{"formula": "MnRh6Ga", "sg": "P4/mmm", "xc": "r²SCAN", "nearest neighbours (Mn–Rh) [Å]": 2.68, "nearest neighbours (Rh–Rh) [Å]": 2.68, "nearest neighbours (Rh–Ga) [Å]": 2.69}
{"formula": "TbMn6Sn6", "sg": "P6/mmm", "xc": "r²SCAN", "volume [Å³ per atom]": 19.7, "experimental value": "volume 18.38 Å³/atom (diffraction)"}
{"formula": "PrTbNBr3", "sg": "C2/m", "xc": "r2SCAN+rVV10", "remark": "4f levels left out", "computed band gap [eV]": 2.04}
{"formula": "K5LaO4", "sg": "Immm", "xc": "HSE06", "computed least direct gap [eV]": 3.08, "computed band gap with spin-orbit coupling [eV]": 2.87}
{"formula": "Ti6In2H", "sg": "Fm-3m", "xc": "r²SCAN", "interband ε2 (3 eV)": 12, "interband ε2 (5 eV)": 7.7}
{"formula": "C15H13Cl2NO2", "sg": "P-1", "xc": "r2SCAN+rVV10", "energy above hull [meV/atom]": 249, "cohesive energy [eV/atom]": 4.99, "density [g/cm³]": 1.57}
{"formula": "C14H12F2N4S2", "sg": "P-1", "xc": "r2SCAN+rVV10", "electrons per atom (filled shells, C 2p)": 2.7, "band centre from the valence band top (filled shells, C 2p) [eV]": -5.60, "electrons per atom (filled shells, H 1s)": 0.7, "band centre from the valence band top (filled shells, H 1s) [eV]": -5.81, "electrons per atom (filled shells, N 2p)": 3.6, "band centre from the valence band top (filled shells, N 2p) [eV]": -4.43}
{"formula": "Fe2Ni3", "sg": "Fdd2", "xc": "r²SCAN", "states at the Fermi level per eV per atom of its element (Fe 3d)": 0.57, "states at the Fermi level per eV per atom of its element (Ni 3d)": 0.46}
{"formula": "RhGeS", "sg": "P21", "xc": "r²SCAN", "electrons per atom (filled shells, S 3p)": 4.3, "band centre from the valence band top (filled shells, S 3p) [eV]": -4.38}
{"formula": "Y2CoIrAl4", "sg": "Amm2", "xc": "r²SCAN", "colour CIELAB (L*)": 77, "colour CIELAB (a*)": 1, "colour CIELAB (b*)": 0.00, "colour CIELAB (C*)": 1}
{"formula": "CuZnSnO4", "sg": "Imma", "xc": "r2SCAN+U", "mean Bader basin volume (Cu) [Å³]": 9.2, "mean Bader basin volume (Zn) [Å³]": 11.1, "mean Bader basin volume (Sn) [Å³]": 9.7, "mean Bader basin volume (O) [Å³]": 12.7}
{"formula": "NaGd(SeO4)2", "sg": "P-1", "xc": "r²SCAN", "effective density of valence states at 300 K [per cm³]": 5.2e+20, "distance to the next valence band of its spin [eV]": 0.05, "distance to the valence top of the other spin [eV]": 0.01}
{"formula": "Fe7Ni5P4", "sg": "P1", "xc": "r²SCAN", "net moment [μB per atom]": 1.09}
{"formula": "PbTe", "sg": "Cm", "xc": "r2SCAN+rVV10", "mean Bader basin volume (Pb) [Å³]": 29.6, "mean Bader basin volume (Te) [Å³]": 40.8}
{"formula": "SrPd3Rh4O12", "sg": "Im-3", "xc": "r²SCAN", "states at the Fermi level [per eV per atom]": 0.56}
{"formula": "MgAgAs-type ErAuSn", "xc": "r²SCAN", "electron density of states mass [m_e]": 1.4, "effective density of conduction states at 300 K [per cm³]": 4.1e+19, "distance to the next conduction band [eV]": 2.05, "hole mass [m_e]": 0.33, "hole density of states mass [m_e]": 1.2, "effective density of valence states at 300 K [per cm³]": 3.3e+19}